MoRu₂ (space group C2/m, monoclinic), under uniaxial strain of +3% in the [100] direction / PET-OMat-S (machine-learned potential) / total energy per atom referenced to zero strain: 12.01 meV/atom / applied uniaxial stress (σ > 0 for tension): 8.640 GPa
Cd₄HgZnS₆ (space group P3m1, trigonal), in the unit cell of Cd₄HgZnSe₆ / DFT-HSE06 / calculated minimum direct band gap: 1.453 eV
CH8N4O4Se (space group P-1), on the lattice of CH8N4O4S / vdW-DF2 / calculated minimum direct band gap: 4.259 eV
WZrS₄ (space group Cmm2, orthorhombic) / optB88-vdW / density of states within about 0.2 eV of the Fermi energy: 0.648 states/eV per atom
IrCo₅Ag₂ (space group Amm2, orthorhombic), under uniaxial strain of +1% in the [001] direction / optPBE-vdW / net spin moment: 1.19 μB/atom
AlB2-type molybdenum diboride, under uniaxial strain of -1% in the [11̄00] direction / DFT-HSE06 / density of states within about 0.2 eV of the Fermi energy: 0.395 states/eV per atom / average vF: 7.844 10⁵ m/s / total energy per atom referenced to zero strain: 1.503 meV/atom / applied uniaxial stress (σ > 0 for tension): -5.564 GPa
Xe (space group R-3m), at 4 GPa / rVV10 / enthalpy relative to the fcc phase: -0.20 meV/atom
MgZnSe2 (space group Pmc21) / DFT-PBEsol / average volume per atom: 24.3 Å³ per atom
La3AuN3 (space group P4/mmm), +2.25% uniaxial strain along [100] / DFT-r2SCAN / c: 9.072 Å / ρ_calc: 8.334 g/cm3 / mean nearest-neighbour (NN) spacing: 2.332 Å / minimum distance from N to its nearest neighbors: 2.088 Å / first-shell N bond distance (max.): 2.684 Å / ⟨ε⊥⟩: -0.575 %
Be₄FeSi (space group F4̄3m, cubic) / AM05 / average volume per atom: 8.2 Å³ per atom
XeF2 (space group I4/mmm), -1.5% uniaxial strain along [001] / rVV10 / average volume per atom: 20.5 Å³ per atom
Sc₃CoRh₂Pt₆ (space group C2/m, monoclinic), (001) in-plane biaxial strain of -3.6% / DFT-HSE06 / average volume per atom: 14.6 Å³ per atom
ScTiN2 (space group P4/mmm) / DFT-HSE06 / calculated band gap: 0.00 eV
LaCoGe (space group P4/nmm, tetragonal) / PBEsol+SOC / calculated band gap: 0.00 eV
NiAgIr₃ (space group Cm, monoclinic) / DFT-r2SCAN / density of states within about 0.2 eV of the Fermi energy: 1.214 states/eV per atom
MnBiNO (space group P4/nmm), at 12 GPa / DFT-r2SCAN / net spin moment: 0.79 μB/atom
Ni₂CuZn (space group Fm3̄m, cubic) / DFT-r2SCAN / average volume per atom: 11.2 Å³ per atom
MgAl2Se4 (space group Ama2) / DFT-HSE06 / ρ_calc: 3.659 g/cm3 / mean nearest-neighbour (NN) spacing: 2.397 Å / lattice parameter along the a axis: 8.039 Å / b-axis length: 8.099 Å / c: 10.99 Å
Ta₆AlGaP (space group P6̄, hexagonal) / DFT-HSE06 / calculated band gap: 0.00 eV
BaRh₃Zn₂ (space group P6/mmm, hexagonal) / DFT-HSE06 (remark: doubtful: the average over energy may be far from the value at the Fermi level itself, and can even change the other way) / density of states within about 0.2 eV of the Fermi energy: 0.394 states/eV per atom
YFeIn₅ (space group P4/mmm, tetragonal) / DFT-PBEsol / net spin moment: 0.00 μB/atom
SrSnHf₂O₆ (space group R3, rhombohedral) / DD-r²SCANH / calculated band gap: 4.98 eV
La₃IrCuNiAl₃ (space group P6̄2m, hexagonal) / DFT-r2SCAN / ΔHf: -0.61 eV/atom
ScInCS (space group P2/m, monoclinic), under uniaxial strain of +1.5% in the [001] direction / DFT-HSE06 / calculated band gap: 0.00 eV
CdZnSSe (space group P63mc), +2% biaxial strain in the (10-10) plane, other dimensions held / Stillinger-Weber (force field) / total energy per atom referenced to zero strain: 9.475 meV/atom / average in-plane normal stress (+ tensile, − compressive): 3.086 GPa
MgBe3SeTe3 (space group Amm2) / MACE-MPA-0 (machine-learned potential) / average volume per atom: 24.4 Å³ per atom
tantalum metal (Ta) (space group Fd3̄m, cubic) / DFT-HSE06 / average volume per atom: 18.4 Å³ per atom [lab value: Ta (P-421m): volume = 18.41 Å³/atom (diffraction)]
C₄H₂₀B₄Cl₂N₂O₆ (space group P1̄, triclinic), at a pressure of 2 GPa / HSE06+D3 / lattice parameter along the a axis: 4.848 Å / b-axis length: 8.528 Å / c: 8.810 Å / ρ_calc: 1.600 g/cm3 / mean nearest-neighbour (NN) spacing: 1.149 Å / minimum distance from Cl to its nearest neighbors: 2.034 Å
MAX-phase V₂GaC, (0001) in-plane biaxial strain of +2% / HSE12 / density of states within about 0.2 eV of the Fermi energy: 0.397 states/eV per atom / total energy per atom referenced to zero strain: 10.91 meV/atom / average in-plane normal stress (+ tensile, − compressive): 6.747 GPa
C28H14O6 (space group P21/c), at 4 GPa / SCC-DFTB+LJ (tight binding) (remark: doubtful) / directionally averaged hole effective mass (harmonic mean): 7.316 m_0
Cs₄IrS₄ (space group C2/m, monoclinic) / DFT-r2SCAN (remark: not the ground state) / bulk modulus B: 16 GPa
BaAuSn (space group P63/mmc) / DFT (LDA) / calculated band gap: 0.00 eV